Formula & Symmetry & Case & Functional & Result & measured \\
\hline
LaCd$_4$Ba & No. 216 & under uniaxial strain of -0.75% in the [001] direction & PET-OMAD-S (machine-learned potential) & volume per atom 26.6 Å^3/atom & - \\
alpha-Si3N4 & P31c & +0.8% biaxial strain in the (10-10) plane & GGA-PBE & volume per atom 10.8 Å^3/atom & unstrained Si3N4 (P31c): volume 10.49 Å³/atom (diffraction) \\
MoSi$_3$C$_4$ & No. 156 & - & MS2 & near-Fermi-level density of states (DOS, window half-width ≈ 0.2 eV) 0.213 states/eV per atom & - \\
NbIn$_2$SbO$_8$ & No. 8 & - & PBE0 & calculated bandgap energy 4.37 eV & - \\